With DFT (r2SCAN), we obtain for Pd₂GdCeP₂ (space group No. 164) a magnetisation μ0M of 0.79 T and a spin polarization P at the Fermi energy of 70 %.
Calculations on ZrBaSe₂S (space group No. 123) with r2SCAN+rVV10 yield a shortest Zr–S bond length of 2.49 Å, a shortest Zr–Se bond length of 2.63 Å and a shortest Ba–Se bond length of 3.62 Å.
With DFT (r2SCAN), we obtain for Na3Rh2PuS6 (space group C2/m) an electron band mass of 1.40 m0.
Calculations on In₂Pt₃Mg₃ (space group No. 193) with DFT (r2SCAN) yield an average imaginary part of the interband relative permittivity (800–2500 nm) of 55.
Calculations on NiCsSbCl₆ (space group No. 149) with r2SCAN+U+rVV10 yield a formation enthalpy of -1.27 eV/atom.
With r2SCAN+U+rVV10, we obtain for VAgCs₂Br₆ (space group No. 225) a net magnetization of 0.00 μB/atom.
Calculations on K₃PuO₄(OH)₂·2H₂O (space group No. 14) with r2SCAN shifted to the HSE06 gap yield a direct absorption onset at α = 1 μm⁻¹ of 4.22 eV, a calculated absorption onset relative to the band gap of 0.53 eV, a direct absorption onset at α = 10 μm⁻¹ of 4.28 eV, an optical absorption coefficient for vertical transitions at a wavelength of 589 nm of 0.00 per μm and a maximum theoretical PV efficiency for a 0.5-micrometer-thick absorber (direct absorption only) of 0.0 %.
Calculations on Ru₄V₃Nb (space group No. 123) with DFT (r2SCAN) yield a product of resistivity and electron mean free path along the least favourable axis of 53.4 ×10⁻¹⁶ Ω m².
With r2SCAN+rVV10, we obtain for TbRb₂SbTe₄ (space group No. 10) a formation enthalpy of -1.13 eV/atom.
With DFT (r2SCAN), we obtain for V₄Ta₂Ge₃C₃ (space group No. 15) a N_5d(EF) of Ta in states/(eV·Ta atom) of 0.43, a N_3d(EF) of V in states/(eV·V atom) of 1.00, a N_4s(EF) of Ge in states/(eV·Ge atom) of 0.034, a N_4p(EF) of Ge in states/(eV·Ge atom) of 0.21 and a N_2p(EF) of C in states/(eV·C atom) of 0.075.
Calculations on NbSbO4 (space group P-1) with DFT (r2SCAN) yield a compression modulus of 64 GPa.
Calculations on C6H10ClN3 (space group C2/c) with r2SCAN+rVV10 yield a volume of 9.5 Å^3/atom. Measurements on C6H10ClN3 (C2/c) find a volume of 10.27 Å³/atom (273 K, diffraction).
Calculations on Cs₃CmSb₂O₆ (space group No. 164) with DFT (r2SCAN) yield an average Bader volume of Cs of 34.4 Å^3, a Bader basin volume averaged over Cm sites of 17.5 Å^3, an average Bader volume of Sb of 28.4 Å^3 and an average Bader volume of O of 16.3 Å^3.
With DFT (r2SCAN), we obtain for LaIrCuAl5 (space group Imm2) an EFG Vzz (La) of 14.1 ×10²¹ V/m², a ηQ(La) of 0.02, an abs(CQ) for La of 70.1 MHz, a highest zero-field quadrupole resonance frequency of the La nuclei of 15.0 MHz, an EFG Vzz (Cu) of 1.09 ×10²¹ V/m² and a ηQ(Cu) of 0.86.
Calculations on Ba₃As₄O (space group No. 14) with r2SCAN+rVV10 yield a compression modulus of 34 GPa.
With r2SCAN+rVV10 shifted to the HSE06 gap, we obtain for K2ReBr2Cl4 (space group C2/m) a direct absorption onset at α = 1 μm⁻¹ of 3.20 eV, a calculated absorption onset relative to the band gap of 0.34 eV, a direct absorption onset at α = 10 μm⁻¹ of 3.25 eV, an optical absorption coefficient for vertical transitions at a wavelength of 589 nm of 0.00 per μm and a maximum theoretical PV efficiency for a 0.5-micrometer-thick absorber (direct absorption only) of 1.6 %.